Simulation summary

When BaCeO8P2 (#5) is calculated with r2SCAN, the calculated minimum vertical gap between the valence and conduction bands is 1.68 eV.
When Ba2MgTeO6 (Fm-3m) is calculated with GW (G₀W₀@r2SCAN), the calculated minimum vertical gap between the valence and conduction bands is 4.74 eV, the quasiparticle weight at the valence band maximum is 0.78, the CBM quasiparticle weight Z is 0.84, the calculated band gap in the presence of spin-orbit coupling is 4.74 eV and the calculated minimum direct band gap with spin-orbit coupling is 4.74 eV.
When BiF5K2 (#62) is calculated with HSE06, the calculated minimum vertical gap between the valence and conduction bands is 6.19 eV, the calculated band gap in the presence of spin-orbit coupling is 5.50 eV and the calculated minimum direct band gap with spin-orbit coupling is 5.50 eV.
We ran r2SCAN+rVV10 on ClSe2Tl5 (#130) and found that its calculated minimum vertical gap between the valence and conduction bands is 0.56 eV and its calculated band gap in the presence of spin-orbit coupling is 0.41 eV.
We ran HSE06 on Cs3Cu2F7 (I4/mmm) and found that its calculated minimum vertical gap between the valence and conduction bands is 3.85 eV.
When Al2Se3 (Cc) is measured, the band gap is 3.1 eV. When Al2Se3 (#9) is calculated with HSE06, the calculated minimum vertical gap between the valence and conduction bands is 2.97 eV and the calculated band gap in the presence of spin-orbit coupling is 2.94 eV.
When CaHfO6W (#163) is calculated with HSE06, the calculated minimum vertical gap between the valence and conduction bands is 5.03 eV, the calculated band gap in the presence of spin-orbit coupling is 4.91 eV and the calculated minimum direct band gap with spin-orbit coupling is 4.92 eV.
We ran HSE06 on layered perovskite LaNb2O7Rb (#74) and found that its calculated minimum vertical gap between the valence and conduction bands is 3.47 eV and its calculated band gap in the presence of spin-orbit coupling is 3.43 eV.
When F6HKRh (#1) is calculated with HSE06, the calculated minimum vertical gap between the valence and conduction bands is 2.39 eV.
We ran HSE06 on CdF6NiRb2 (#225) and found that its calculated minimum vertical gap between the valence and conduction bands is 5.46 eV.
We ran HSE06 on F5GaMn (#15) and found that its calculated minimum vertical gap between the valence and conduction bands is 4.93 eV.
When A-site-ordered spinel Cr4CuInSe8 is calculated with HSE06, the calculated minimum vertical gap between the valence and conduction bands is 0.72 eV.
We ran HSE06 on 2H-CrS2 and found that its calculated minimum vertical gap between the valence and conduction bands is 1.08 eV.
When C16H12ClFO3S (#2) is calculated with HSE06, the calculated minimum vertical gap between the valence and conduction bands is 4.23 eV and the calculated band gap in the presence of spin-orbit coupling is 4.23 eV.
When As2K4Ni (#166) is calculated with HSE06, the calculated minimum vertical gap between the valence and conduction bands is 1.75 eV.
When CeSe3Yb (#63) is calculated with HSE06, the calculated minimum vertical gap between the valence and conduction bands is 1.06 eV.
We ran HSE06 on Cs2O6PtTl2 (#12) and found that its calculated minimum vertical gap between the valence and conduction bands is 2.64 eV, its calculated band gap in the presence of spin-orbit coupling is 2.32 eV and its calculated minimum direct band gap with spin-orbit coupling is 2.61 eV.
We ran HSE06 on Cs2Mg(SeO4)2·6H2O Tutton's salt and found that its calculated minimum vertical gap between the valence and conduction bands is 6.20 eV and its calculated band gap in the presence of spin-orbit coupling is 6.18 eV.
When BCsO11S3 (#14) is calculated with HSE06, the calculated minimum vertical gap between the valence and conduction bands is 7.94 eV and the calculated band gap in the presence of spin-orbit coupling is 7.94 eV.
When C7H5NO5Sr (P-1) is calculated with HSE06, the calculated minimum vertical gap between the valence and conduction bands is 4.36 eV and the calculated band gap in the presence of spin-orbit coupling is 4.27 eV.
When AcIrO6Ra2 (#12) is calculated with HSE06, the calculated minimum vertical gap between the valence and conduction bands is 1.31 eV.
When Br6Fr2InNa (#225) is calculated with HSE06, the calculated minimum vertical gap between the valence and conduction bands is 3.08 eV, the calculated band gap in the presence of spin-orbit coupling is 2.96 eV and the calculated minimum direct band gap with spin-orbit coupling is 2.96 eV.
We ran HSE06 on Br6In2RbU (#146) and found that its calculated minimum vertical gap between the valence and conduction bands is 2.99 eV.
When HfO6RaTe (#163) is calculated with r2SCAN, the calculated minimum vertical gap between the valence and conduction bands is 3.35 eV and the calculated band gap in the presence of spin-orbit coupling is 3.30 eV.